Computed values

According to rev-vdW-DF2, Co2PdSi6 in P-3m1, #164 has an electronic density of states near the Fermi level (within about 0.2 eV) of 0.257 states/eV per atom. According to PBEsol, C4HfZr3 in P4/mmm, #123 has an electronic density of states near the Fermi level (within about 0.2 eV) of 0.146 states/eV per atom. According to LAK, hexagonal molybdenum phosphide ((0001) in-plane biaxial strain of +2%, no out-of-plane cell relaxation) has an electronic density of states near the Fermi level (within about 0.2 eV) of 0.408 states/eV per atom and an average v_F of 5.867 10⁵ m/s. At the r²SCAN+rVV10 level, HfSi4Ti in Amm2, #38 (-0.75% uniaxial deformation along [100]) shows an electronic density of states near the Fermi level (within about 0.2 eV) of 0.212 states/eV per atom. According to LDA, Ni5Li4Ga in P4/m (remark: doubtful) has an electronic density of states near the Fermi level (within about 0.2 eV) of 0.508 states/eV per atom. At the LAK level, N2SrZn2 in P2/m, #10 (-1.6% uniaxial deformation along [100]) shows an electronic density of states near the Fermi level (within about 0.2 eV) of 0.148 states/eV per atom. At the r2SCAN level, TiTaSe2Te2 in Pm shows an electronic density of states near the Fermi level (within about 0.2 eV) of 0.504 states/eV per atom. According to PBE, a freestanding sheet of S2Se2SnTa (biaxial strain ε_∥ = -0.8%) has an electronic density of states near the Fermi level (within about 0.2 eV) of 0.425 states/eV per atom, a strain energy per atom of 0.365 meV atom⁻¹ and a mean in-plane 2D stress (positive = tensile) of -0.479 N/m. At the PBE level, Ti3IrSi4 in Pm (-1% biaxial strain in the (001) plane) shows an electronic density of states near the Fermi level (within about 0.2 eV) of 0.571 states/eV per atom, a strain energy per atom of 2.139 meV atom⁻¹ and a ⟨σ_∥⟩ (tension positive) of -2.276 GPa. According to PW91, beta1-PdZn (+1% uniaxial deformation along [100]) has an electronic density of states near the Fermi level (within about 0.2 eV) of 0.215 states/eV per atom, an average v_F of 11.11 10⁵ m/s, a strain energy per atom of 0.505 meV atom⁻¹ and a uniaxial stress (tension positive) of 0.727 GPa. At the rSCAN level, Al4Ni in C2/m, #12 (pressurized to 10 GPa) shows an electronic density of states near the Fermi level (within about 0.2 eV) of 0.323 states/eV per atom. At the r2SCAN level, Ni4GeSi in P-6m2 (at 6 GPa) shows an electronic density of states near the Fermi level (within about 0.2 eV) of 0.558 states/eV per atom. At the r2SCAN level, AgGaTe2 (silver gallium telluride) in C2/m, #12 shows an electronic density of states near the Fermi level (within about 0.2 eV) of 0.496 states/eV per atom and an average v_F of 6.375 10⁵ m/s. At the AM05 level, RuSi2 in Fm-3m, #225 shows an electronic density of states near the Fermi level (within about 0.2 eV) of 0.721 states/eV per atom and an average v_F of 5.830 10⁵ m/s. According to LDA (VWN), TiTaTe4 in P-3m1 has an electronic density of states near the Fermi level (within about 0.2 eV) of 0.626 states/eV per atom. At the PBEsol level, As2MnPb in R3m, #160 (pressurized to 4 GPa) shows an electronic density of states near the Fermi level (within about 0.2 eV) of 0.571 states/eV per atom, an average v_F of 4.163 10⁵ m/s, a spin polarization near the Fermi level of -7.23 % and a maximum local spin moment of 3.252 μB. At the PBEsol level, CNTaZr in P4/mmm, #123 (+1.6% uniaxial deformation along [001]) shows an electronic density of states near the Fermi level (within about 0.2 eV) of 0.332 states/eV per atom, an average v_F of 8.593 10⁵ m/s, a strain energy per atom of 4.709 meV atom⁻¹ and a uniaxial stress (tension positive) of 8.669 GPa. At the PBEsol level, Al3CuIrMo3 in P3m1, #156 ((0001) in-plane biaxial strain of +2%, no out-of-plane cell relaxation) shows an electronic density of states near the Fermi level (within about 0.2 eV) of 0.544 states/eV per atom, a strain energy per atom of 14.57 meV atom⁻¹ and a ⟨σ_∥⟩ (tension positive) of 7.301 GPa. At the PBE level, a freestanding sheet of NbSTe shows an electronic density of states near the Fermi level (within about 0.2 eV) of 0.682 states/eV per atom. According to LDA, MnNi2Ge2 in Cmcm (-3% biaxial strain in the (100) plane) (remark: doubtful) has an electronic density of states near the Fermi level (within about 0.2 eV) of 1.446 states/eV per atom, a strain energy per atom of 16.17 meV atom⁻¹ and a ⟨σ_∥⟩ (tension positive) of -6.949 GPa. At the WC level, NaNiTe2 in C2/c, #15 shows an electronic density of states near the Fermi level (within about 0.2 eV) of 0.719 states/eV per atom, a spin polarization near the Fermi level of -18.60 % and a maximum local spin moment of 0.246 μB. As measured, Cr (Im-3m) has a shear modulus of 115 GPa (polycrystal, 298 K), a Young's modulus of 279.1 GPa (293 K), a C11 of 350 GPa (bcc) and a C12 of 67.8 GPa (single crystal, 300 K). According to LDA, α-chromium has an electronic density of states near the Fermi level (within about 0.2 eV) of 0.696 states/eV per atom, an average v_F of 5.551 10⁵ m/s, an isotropic shear modulus μ (Hill approximation) of 134.4 GPa, a Hill-averaged Young's modulus of 351.7 GPa, a stiffness matrix element C11 of 590.1 GPa and a stiffness matrix element C12 of 163.9 GPa. At the PBEsol level, CGeTi2 MAX phase in P63/mmc, #194 (+1% uniaxial deformation along [0001]) (remark: doubtful) shows an electronic density of states near the Fermi level (within about 0.2 eV) of 0.391 states/eV per atom. At the PBEsol level, VN (vanadium nitride) in P-62m, #189 shows an electronic density of states near the Fermi level (within about 0.2 eV) of 0.282 states/eV per atom.